DFT results

the (10-10) YbZnSn surface (No. 186) (film thickness 4.0 Å) was studied in r2SCAN+SOC (remark: doubtful), where its density of states within about 0.2 eV of the Fermi level equals 4.193 states/eV per atom.

Within HSE06, the (110) MgScIrNi surface (No. 216) (film thickness 4.4 Å) is found to have a computed band gap of 0.00 eV.

Within MACE-MPA-0+D3(BJ) (machine-learned potential), a neutral vacancy on the S sublattice (site 1 of 7) in Hf3ZrS7Se (No. 6) (pure-element reservoirs, 24-atom supercell) is found to have a formation energy of 3.80 eV.

Within HSE06, a (001) film of Hf2Ta3 (about 9 Å thick ({433} on the underlying cubic axes), with Sc for the outermost Hf) is found to have a density of states within about 0.2 eV of the Fermi level of 0.795 states/eV per atom.

Within HSE06, Zr4Pd2Bi5Sb (No. 42) (remark: doubtful: it includes the strain energy of another functional's geometry) is found to have an energy of mixing from Zr2PdSb3 and Zr2PdBi3 in the P-4m2 structure of 10.10 meV/atom.

W replacing Hf in HfTe5 (hafnium pentatelluride) (No. 63) (1-in-6 replacement) was studied in PBEsol (remark: doubtful: it includes the strain energy of another functional's geometry), where its substitution energy equals 3.85 eV.

Within HLE17, the (010) SrVO3 surface (No. 11) (film thickness 5.9 Å) is found to have a largest spin moment on one atom of 1.103 μB.

Within SevenNet-0 (machine-learned potential), the (101) surface of La3Ti2N6 (I4/mmm) (11.6 Å film) is found to have a surface energy of 0.87 J/m2.

Experimentally, bulk AsP (alloy, Cmce) has a band gap of 0.23 eV (FTIR absorption). Within HISS, a sheet of AsP (No. 156) (4-layer slab) is found to have a computed smallest direct gap of 1.657 eV.

Fr4Pd2SbAs (No. 38) was studied in r2SCAN, where its volume equals 41.7 Å³/atom.

the (11-20) Pb3CdTe4 surface (No. 166) (film thickness 6.7 Å) was studied in HSE06, where its computed band gap equals 0.90 eV.

Within HSE06, Mg16PSe15 (No. 44) is found to have a computed widest gap near the Fermi level of 1.780 eV, a computed gap between filled and empty levels of 1.530 eV and a largest spin moment on one atom of 0.493 μB.